DFT results

Q: What does MACE-MPA-0 (machine-learned potential) give for AuK3Se2 in R-3c, #167?
A: The volume is 36.0 Å3/atom.
In experiments on it, the volume is 34.49 Å³/atom (diffraction).

Q: What does OFR2 give for ordered Si0.5Ge0.1Sn0.4 in I-4m2, #119 (at 4 GPa)?
A: The volume is 24.3 Å3/atom.

Task: estimate the DFT-PBEsol result for PtTa in P4/nmm, #129.
Answer: volume 16.4 Å3/atom

Task: estimate the DFT (LDA) result for Mg2ZnSeTe2 in I-4m2.
Answer: volume 28.7 Å3/atom

Task: estimate the DFT-PBEsol result for LaRu2Sb2 in I4/mmm, #139.
Answer: volume 21.4 Å3/atom

Q: What does DFT-PBEsol give for ordered Mg0.5Cd0.5SiSb0.5P1.5 in P1, #1?
A: The volume is 22.7 Å3/atom.

Q: What does DFT-PBEsol give for GeHfMo in Pnma, #62 (+1.5% uniaxial strain along [010])?
A: The volume is 16.8 Å3/atom.

Q: What does HISS give for MoPd3Ti4 in P4/mmm, #123?
A: The volume is 15.6 Å3/atom.

Task: estimate the DFT-HSE06 result for NbMoCN in R3m (at 5 GPa).
Answer: volume 10.4 Å3/atom

Q: What does DFT-PBEsol give for AgCuLa in P4/nmm, #129?
A: The volume is 21.5 Å3/atom.

Q: What does TM give for aluminium arsenide in P4_2/mnm, #136?
A: The volume is 23.7 Å3/atom.
In the lab, AlAs (F-43m) shows a volume of 22.67 Å³/atom (diffraction).

Task: estimate the DFT-HSE06 result for Na2P2PdPtS8 in Fmmm, #69.
Answer: volume 24.5 Å3/atom

Task: estimate the DFT-r2SCAN result for Li2CrOF5 in Cm.
Answer: volume 11.1 Å3/atom

Q: What does DFT-r2SCAN give for Lu3CuO6 in P-1?
A: The volume is 12.2 Å3/atom.

Task: estimate the DFT-HSE06 result for Mn5RuSc4Sn2 in C2/m, #12.
Answer: volume 18.9 Å3/atom

Task: estimate the rVV10 result for Mg4SnZn in P4/mmm, #123.
Answer: volume 24.7 Å3/atom

Task: estimate the PET-OMat-S (machine-learned potential) result for CaNiP2Pd in I-4m2, #119 (+3.6% uniaxial strain along [001]).
Answer: volume 15.9 Å3/atom

Q: What does mBEEF give for AlGa2N3 in Imm2, #44?
A: The volume is 11.0 Å3/atom.

Task: estimate the PET-MAD-S 1.6 (machine-learned potential) result for H3Na2Rb in Immm, #71 (+1.5% uniaxial strain along [001]).
Answer: volume 18.1 Å3/atom

Task: estimate the DFT-PBEsol result for ordered Cs0.25Rb0.75Br0.75I0.25 in Amm2, #38.
Answer: volume 43.9 Å3/atom

Task: estimate the DFT-HSE06 result for Cd2InKSe4 in I-42m, #121 (remark: doubtful: it relaxed to a cell whose proportions differ from the given one's by over 8%).
Answer: volume 31.7 Å3/atom

Task: estimate the HSE12s result for NRuV3 in Pm-3m, #221.
Answer: volume 11.4 Å3/atom

Task: estimate the DFT-PBEsol result for AgIn2Sc in Fm-3m, #225.
Answer: volume 20.4 Å3/atom

Q: What does DFT-HSE06 give for Mg2S5Te2Zn5 in R3m, #160?
A: The volume is 23.2 Å3/atom.

Q: What does DFT-PBEsol give for zinc-blende BeSe in F-43m?
A: The volume is 16.8 Å3/atom.

Q: What does rMS-RPBEl give for ordered Cd0.5Hg0.25Zn0.25Te in P3m1, #156?
A: The volume is 34.1 Å3/atom.

Task: estimate the optB88-vdW result for HfTe2 in P63mc (-1% biaxial strain in the (0001) plane).
Answer: volume 31.8 Å3/atom

Q: What does DFT-PBEsol give for GaInScY in F-43m, #216?
A: The volume is 21.9 Å3/atom.

Q: What does r2SCAN+D3(BJ) give for HfS6TiZr in Cm, #8?
A: The volume is 21.4 Å3/atom.

Q: What does DFT-HSE06 give for Mn2O6Zr in P-31m, #162 (remark: not the ground state)?
A: The volume is 10.3 Å3/atom.

Task: estimate the DFT-r2SCAN result for tetragonal palladous oxide in P4_2/mmc, #131.
Answer: volume 12.5 Å3/atom
Measurements on PdO (P42/mmc) find a volume of 12.23 Å³/atom (diffraction).

Task: estimate the DFT-r2SCAN result for AgBa2Cu3 in Cm, #8.
Answer: volume 26.0 Å3/atom